At the HSE level, La3ZnAlS7 in P63, No. 173 shows a formation energy from the elements of -1.95 eV per atom.
According to r²SCAN, CaRhF7 in P21, No. 4 has a mass per unit volume of 3.49 g/cm3, an E_compound − E_competing phases of 7 meV per atom and an atomisation energy per atom of 3.96 eV per atom.
According to HSE, orthorhombic LaGaO3 in Pnma, No. 62 has a V/N of 11.8 Å³ per atom. When LaGaO3 (Pnma) is measured, the volume is 11.74 Å³/atom (diffraction).
According to optB86b-vdW, ThNTe2 in Cmcm, No. 63 has a calculated E_g of 0.00 eV.